First-principles data

Ba2ZrVS6 (#164) by GGA-PBE → net magnetization 0.1 Bohr magnetons per atom
Ag2Cu2TeO6 (#12) by PBEsol+U → net magnetization 0.0 Bohr magnetons per atom
WMnB8 (P2/m), on the lattice of CrMnB8 by GGA-PBE → net magnetization 0.1 Bohr magnetons per atom
ZrVS4 (#187), -1% biaxial strain parallel to (0001) by PBE+D3(BJ) → net magnetization 0.1 Bohr magnetons per atom
iron(II) chloride (#12) by revPBE (remark: not the ground state) → net magnetization 0.0 Bohr magnetons per atom; vs experimental value: FeCl2 (R-3m): saturation moment per atom 1.467 μB (single crystal, in a saturating field, 4.2 K, saturation magnetisation above the metamagnetic transition)
Cr3Fe3Ge2 (#187) by GGA-PBEsol → net magnetization 0.7 Bohr magnetons per atom
KAlVO4 (#8) by PBE+U → net magnetization 0.0 Bohr magnetons per atom
TiReS2Se2 (P3m1) by rVV10 → net magnetization 0.0 Bohr magnetons per atom
Mg2CdFeO4 (P4/mmm), at 7.5 GPa by GGA-PBEsol → net magnetization 0.4 Bohr magnetons per atom
CdCo5O6 (#156), under 8 GPa by GGA-PBEsol → net magnetization 1.2 Bohr magnetons per atom
MnFeNi6 (#123) by GGA-PBEsol → net magnetization 1.2 Bohr magnetons per atom
LaYCo4Cu4As4 (Pm) by GGA-PBE → net magnetization 0.2 Bohr magnetons per atom
CoVS2Br2, nanosheet, ε_biax = +1.5% in plane by RPBE → net magnetization 0.3 Bohr magnetons per atom
Mg2CeLa (Fm-3m), +1% biaxial strain in the (001) plane by GGA-PBEsol → net magnetization 0.2 Bohr magnetons per atom
Ni2Tc2O7 (I41/amd) by PBE+U → net magnetization 0.0 Bohr magnetons per atom
Cs2AgTiF6 (#225) by GGA-PBEsol → net magnetization 0.1 Bohr magnetons per atom